Calculated properties

compound  space group  system  theory  remark  result  measured
BiAg3O4  Amm2, No. 38  -  MACE-MPA-0 (machine-learned potential)  -  volume 16.3 Å³/atom  -
CuYS2  R-3m, No. 166  -  DFT (PBEsol)  -  volume 24.8 Å³/atom  CuYS2 (Pnma): volume = 21.06 Å³/atom (diffraction)
GaNi2Fe  P4/mmm, No. 123  at 5 GPa  mTASK  -  calculated band gap E_g 0.00 eV  -
GaY2Sc2As5  R-3m, No. 166  -  HLE17  -  N(E) within ~0.2 eV of E_F 0.222 states/eV per atom  -
CuFe4Sc5  P4/mmm, No. 123  -  PET-OMat-S (machine-learned potential)  -  softest optical mode frequency at q = 0 (negative if unstable) 51.70 cm-1  -
Al5InP2As4  P3m1, No. 156  at 0.5 GPa  DFT-LDA  -  volume 22.3 Å³/atom  -
GaSc4YN6  P3m1, No. 156  on the lattice of YSc4InN6  r2SCAN meta-GGA  -  bulk modulus B_0 168 GPa  -
Ti2LaKO6  Amm2, No. 38  -  DFT (PBEsol)  -  density ρ 5.207 g/cm³; ⟨d_NN⟩ 2.087 Å; unit-cell edge length a 7.805 Å; cell length b 5.497 Å; unit-cell edge length c 5.497 Å; ⟨d⟩ from the K site to its 12 NNs 2.832 Å  -
KLiVF6  P312  -  r2SCAN meta-GGA  -  density ρ 3.004 g/cm³; ⟨d_NN⟩ 1.966 Å; unit-cell edge length a 5.357 Å; unit-cell edge length c 4.693 Å; ⟨d⟩ from the K site to its 6 NNs 2.505 Å  -
Ni2KTe2  I4/mmm, No. 139  -  HSE06 hybrid DFT  doubtful: it relaxed to a cell whose proportions differ from the given one's by over 8%  softest optical mode frequency at q = 0 (negative if unstable) -71.95 cm-1  -
AgCu5P  P4/mmm, No. 123  -  revTPSS  -  N(E) within ~0.2 eV of E_F 0.321 states/eV per atom  -
Ti5Co4Nb  P4/mmm, No. 123  at 9 GPa  r2SCAN meta-GGA  -  unit-cell edge length a 2.937 Å; unit-cell edge length c 15.61 Å; density ρ 7.007 g/cm³; ⟨d_NN⟩ 2.571 Å; minimum distance from Nb to its nearest neighbors 2.829 Å; longest Nb–neighbour distance in the first coordination sphere 2.937 Å  -
Cr8Ta  I4/mmm, No. 139  +3.38% shear strain between [100] and [001]  r2SCAN meta-GGA  -  calculated band gap E_g 0.00 eV  -
HgSn2PbSe4  Cmmm, No. 65  -  DFT (PBEsol)  -  volume 25.9 Å³/atom  -
chalcopyrite ZnGeAs2  -  +3% biaxial strain in the (100) plane  r2SCAN meta-GGA  -  volume 23.3 Å³/atom  unstrained ZnGeAs2 (I-42d): volume = 22.40 Å³/atom (diffraction)
CBrN  I4mm  at 2 GPa  HSE06+BSE  -  median of the energy distribution of optical transitions 7.080 eV  -
Al2Mo3  P4/mbm, No. 127  -  PET-OMat-S (machine-learned potential)  -  formation energy 0.02 eV/atom  -
Li4OBr2  I4/mmm  +2% biaxial strain in the (110) plane, other dimensions held  AM05  -  calculated smallest direct gap 4.588 eV  -
Ca2WO4  I4/mmm  -  PET-OMat-S (machine-learned potential)  without LO-TO splitting  ω_max(Γ) 692 cm-1  -
CrCl3  Pm-3m, No. 221  -  DFT (PBEsol)  -  N(E) within ~0.2 eV of E_F 1.389 states/eV per atom; mean carrier speed at the Fermi energy 1.658 10⁵ m/s; spin polarization around the Fermi energy 89.18 %  -
HgCdBeSe3  Cm, No. 8  -  DFT (PBEsol)  -  softest optical mode frequency at q = 0 (negative if unstable) 30.93 cm-1  -
CsIBr  Cm, No. 8  Cm order with 100% unlike pairs  r2SCAN meta-GGA  -  volume 53.4 Å³/atom  -
In3PAs2  Pm, No. 6  Pm order with 50% unlike pairs  HSE06 hybrid DFT  -  formation energy -0.35 eV/atom  -
Sn3Cu2Ag2Pd5  Imm2, No. 44  +2.4% uniaxial strain along [001]  DFT (PBEsol)  -  volume 16.0 Å³/atom  -
TiW3S8  P-6m2, No. 187  -  PBEsol+DMFT  -  calculated band gap E_g 0.00 eV  -
Zn5Hg3S6Te2  P3m1, No. 156  -0.5% uniaxial strain along [0001]  r2SCAN meta-GGA  -  volume 24.1 Å³/atom  -
Zn2Pd  C2/m, No. 12  on the lattice of PdAu2  SG4  -  N(E) within ~0.2 eV of E_F 0.377 states/eV per atom  -
YCa3  Cmmm, No. 65  at 8 GPa  DFT (PBEsol)  -  N(E) within ~0.2 eV of E_F 1.339 states/eV per atom; mean carrier speed at the Fermi energy 1.763 10⁵ m/s  -
HfPb4Ba2O8  I4/mmm, No. 139  -  N12-SX  -  calculated smallest direct gap 1.889 eV  -
C20H16Br2  P-1, No. 2  at 4.5 GPa  vdW-DF3-opt1  -  electron band mass 1.23 m₀  -
HfPtS2Se2  Cm  -  r2SCAN+rVV10  -  softest optical mode frequency at q = 0 (negative if unstable) 62.55 cm-1  -
Ta6ON5  I4/mmm, No. 139  -  r2SCAN meta-GGA  -  formation energy -1.12 eV/atom  -